Simulation summary

Rb2AuBi in Cmcm | HSE06 | atomic volume: 40 A^3/atom
rhombohedral ordered Sn0.25Ge0.75 in R3m, #160, +0.5% (0001) biaxial strain | PBEsol | atomic volume: 26 A^3/atom
monoclinic ZrTe2S in P2_1/m, #11 | r2SCAN+D3(BJ) | atomic volume: 27 A^3/atom
tetragonal CaCuSb in P4/nmm, #129 | OFR2 | atomic volume: 22 A^3/atom; vs experiment: CaCuSb (P63/mmc): volume 23.29 Å³/atom (diffraction)
tetragonal ordered Mg0.2Hg0.4Zn0.4S in I-4m2, #119 | PBEsol | atomic volume: 22 A^3/atom
tetragonal Nb5VIn2 in I4/mmm, #139 | LDA | atomic volume: 18 A^3/atom
monoclinic Al4GeO8 in C2/m, #12, under uniaxial strain of -1% in the [100] direction | rigid-ion Morse (force field) | atomic volume: 10 A^3/atom
monoclinic AlNb2Mo2W in Cm, #8 | r2SCAN | atomic volume: 16 A^3/atom
rhombohedral AlBN2 in R3m, #160, at p = 3 GPa | LAK | atomic volume: 8 A^3/atom
trigonal GeSi6C in P3m1, #156, +1% (0001) biaxial strain | GFN1-xTB (tight binding) | atomic volume: 20 A^3/atom
orthorhombic Ti4N3O in Cmmm, #65 | LDA | atomic volume: 9 A^3/atom
tetragonal ScZrSi2Bi2 in P4mm, #99 | SG4 | atomic volume: 21 A^3/atom